Calculated properties

r2SCAN+rVV10 gives paraelectric LiNbO3 in R-3c an electrons' distance to the next band at their edge of 1.05 eV, a holes' least distance to the next band, among the states near their edge of 0.00 eV, a hole mass in the lightest direction of 2.55 mₑ, a hole mass in the heaviest direction of 2.65 mₑ, a distance from the holes' edge to the other spin's of 0.00 eV and a holes' distance to the next band at their edge of 0.26 eV.
r2SCAN+rVV10 gives LaZn3In in I4mm, tetragonal a mean surface energy of the equilibrium shape of 1.202 J/m², a share of the equilibrium shape on its main form of face of 41 %, a flatness of the equilibrium shape of 1.06, an elongation of the equilibrium shape of 1, a sphericity of the equilibrium shape of 0.95 and a formation energy of a 5 nm particle of -0.222 eV per atom.
HSEsol gives chalcopyrite LiAlTe2 a formation energy of -0.8 eV per atom.
r2SCAN+rVV10 gives a neutral Te vacancy in PbCdTe2 in R-3m (Te-rich) a formation energy of 2.1 eV.
In the lab, Cu2HgGeS4 (I-42m) shows a density of 5.53 g/cm³ (stannite, 300 K, X-ray). In the lab, Cu2HgGeS4 (high-temperature orthorhombic, Pmn21) shows a band gap of 1.6 eV. HSE06 hybrid DFT predicts that stannite Cu2HgGeS4 has a calculated least direct gap of 1.18 eV, a calculated band gap with spin-orbit coupling of 1.17 eV, a density of 5.44 g/cm³ and an energy above competing phases of -21 meV/atom.
r2SCAN meta-GGA predicts that YMnB in P4/nmm has a shear modulus of 53 GPa and a Young's modulus of 130 GPa.
r2SCAN meta-GGA gives orthorhombic CsCu5S3 a bulk modulus of 41 GPa.
r2SCAN meta-GGA predicts that the (011) surface of Bi16TiO19(SO3)7 in P1 has a surface energy of 0.5 J/m².
r2SCAN+rVV10 gives SrAlSiH in P3m1, trigonal a net magnetic moment of 0.0 μB per atom.
r2SCAN meta-GGA gives the (11-20) surface of MgPt2Ga2 in P-3m1 a work function of 4.3 eV.
HSE06 hybrid DFT predicts that CdAlAsSe in R3m, rhombohedral has a calculated band gap of 2.0 eV.
r2SCAN meta-GGA gives Mg2RhGe in P63/mmc, hexagonal a density of 5.38 g/cm³, an energy above competing phases of -8 meV/atom, a cohesive energy of 3.71 eV/atom and a states at Fermi level of 0.23 per eV per atom.
HSE06 hybrid DFT gives triclinic Mg2B2O5 a net magnetic moment of 0.0 μB per atom.
r2SCAN meta-GGA predicts that a neutral N vacancy in Zr4N5 in I4/m (N-rich) has a formation energy of 2.9 eV.
Experimentally, Al2Se3 (Cc) has a formation enthalpy of -566.8 kJ/mol, or -1.175 eV/atom (powder, 298 K, tabulated standard enthalpy of formation). HSE06 hybrid DFT gives Al2Se3 in Cc, monoclinic a formation energy of -1.0 eV per atom.
r2SCAN meta-GGA gives Na6UMo4O18 in P-1, triclinic a density of 4.00 g/cm³, an energy above competing phases of 15 meV/atom and a cohesive energy of 5.31 eV/atom.